Simulation summary

We ran r2SCAN+rVV10 on CO2 (space group P42/mnm) (started as P41212) and found that its Voigt–Reuss–Hill shear modulus is 5.44 GPa, its Young's modulus E in the Hill approximation is 13.99 GPa, its total-energy difference E − E_Pbcn is -4.79 meV/atom and its ν (Hill average) is 0.287. Experimentally, CO2 (Pa-3) has a Poisson's ratio of 0.26 (80 K). Experimentally, CO2 (solid, Pa-3) has a Young's modulus of 13.12 GPa (80 K).
When In$_{3}$Al$_{4}$AsBi$_{6}$ (space group R3m) is calculated with PET-OMAD-S (machine-learned potential), the Voigt–Reuss–Hill shear modulus is 20.31 GPa, the Young's modulus E in the Hill approximation is 52.49 GPa, the second-order elastic constant C$_{11}$ is 72.55 GPa, the second-order elastic constant C$_{12}$ is 28.96 GPa, the second-order elastic constant C$_{13}$ is 24.62 GPa and the second-order elastic constant C$_{33}$ is 78.14 GPa.
We ran PET-OMat-S (machine-learned potential) on BiSnIn (space group Cm) and found that its Voigt–Reuss–Hill shear modulus is 12.00 GPa, its Young's modulus E in the Hill approximation is 30.76 GPa, its ν (Hill average) is 0.281, its v$_{L}$ (polycrystal) is 2.332 km s⁻¹, its polycrystalline transverse sound velocity is 1.286 km s⁻¹ and its Debye temperature (elastic) is 132.0 K.
We ran PET-MAD-S 1.6 (machine-learned potential) on SnSc$_{6}$Te$_{4}$S (space group C2/m) and found that its Voigt–Reuss–Hill shear modulus is 37.18 GPa, its Young's modulus E in the Hill approximation is 92.62 GPa, its ν (Hill average) is 0.245, its v$_{L}$ (polycrystal) is 4.554 km s⁻¹, its polycrystalline transverse sound velocity is 2.645 km s⁻¹ and its Debye temperature (elastic) is 301.9 K.
When V$_{4}$C$_{2}$SnPb (space group P-6m2) is calculated with GGA-PBEsol, the Voigt–Reuss–Hill shear modulus is 78.71 GPa, the Young's modulus E in the Hill approximation is 200.9 GPa, the second-order elastic constant C$_{11}$ is 259.3 GPa, the second-order elastic constant C$_{12}$ is 102.6 GPa, the second-order elastic constant C$_{13}$ is 93.84 GPa and the second-order elastic constant C$_{33}$ is 246.8 GPa.
When TaScMg (space group I4mm) is calculated with MACE-MPA-0 (machine-learned potential), the Voigt–Reuss–Hill shear modulus is 21.64 GPa, the Young's modulus E in the Hill approximation is 58.47 GPa, the second-order elastic constant C$_{11}$ is 163.8 GPa, the second-order elastic constant C$_{12}$ is 14.64 GPa, the second-order elastic constant C$_{13}$ is 42.77 GPa and the second-order elastic constant C$_{33}$ is 80.00 GPa.
When In$_{4}$YLaCa$_{2}$Si$_{4}$ (space group C2/m) is calculated with MACE-MPA-0 (machine-learned potential), the Voigt–Reuss–Hill shear modulus is 28.66 GPa, the Young's modulus E in the Hill approximation is 71.92 GPa, the ν (Hill average) is 0.255, the v$_{L}$ (polycrystal) is 4.233 km s⁻¹, the polycrystalline transverse sound velocity is 2.429 km s⁻¹ and the Debye temperature (elastic) is 274.5 K.
We ran SevenNet-0 (machine-learned potential) on ScCoNiGe2 (space group I-4m2) and found that its Voigt–Reuss–Hill shear modulus is 26.38 GPa, its Young's modulus E in the Hill approximation is 74.24 GPa, its second-order elastic constant C$_{11}$ is 152.9 GPa, its second-order elastic constant C$_{12}$ is 110.3 GPa, its second-order elastic constant C$_{13}$ is 127.0 GPa and its second-order elastic constant C$_{33}$ is 180.6 GPa.
When Hf$_{3}$WTi$_{2}$ (space group P4/mmm) is calculated with MACE-MPA-0 (machine-learned potential), the Voigt–Reuss–Hill shear modulus is 24.98 GPa, the Young's modulus E in the Hill approximation is 69.23 GPa, the second-order elastic constant C$_{11}$ is 113.5 GPa, the second-order elastic constant C$_{12}$ is 93.30 GPa, the second-order elastic constant C$_{13}$ is 89.18 GPa and the second-order elastic constant C$_{33}$ is 145.0 GPa.
When ordered Mg$_{0.75}$Hg$_{0.25}$Se (space group Pmm2) (on the lattice of Cd3HgSe4) is calculated with r²SCAN, the Voigt–Reuss–Hill shear modulus is 17.70 GPa, the Young's modulus E in the Hill approximation is 45.57 GPa, the ν (Hill average) is 0.287, the v$_{L}$ (polycrystal) is 3.757 km s⁻¹ and the polycrystalline transverse sound velocity is 2.052 km s⁻¹.
When SnHgGePAs (space group Pm) is calculated with PET-MAD-S 1.6 (machine-learned potential), the Voigt–Reuss–Hill shear modulus is 22.21 GPa, the Young's modulus E in the Hill approximation is 56.87 GPa, the ν (Hill average) is 0.280, the v$_{L}$ (polycrystal) is 3.309 km s⁻¹, the polycrystalline transverse sound velocity is 1.829 km s⁻¹ and the Debye temperature (elastic) is 207.8 K.
When Au7Pb (space group Fm-3m) is calculated with PET-OMat-S (machine-learned potential), the Voigt–Reuss–Hill shear modulus is 1.81 GPa, the Young's modulus E in the Hill approximation is 5.39 GPa, the second-order elastic constant C$_{11}$ is 105.6 GPa, the second-order elastic constant C$_{12}$ is 104.4 GPa, the second-order elastic constant C$_{44}$ is 3.63 GPa and the ν (Hill average) is 0.491.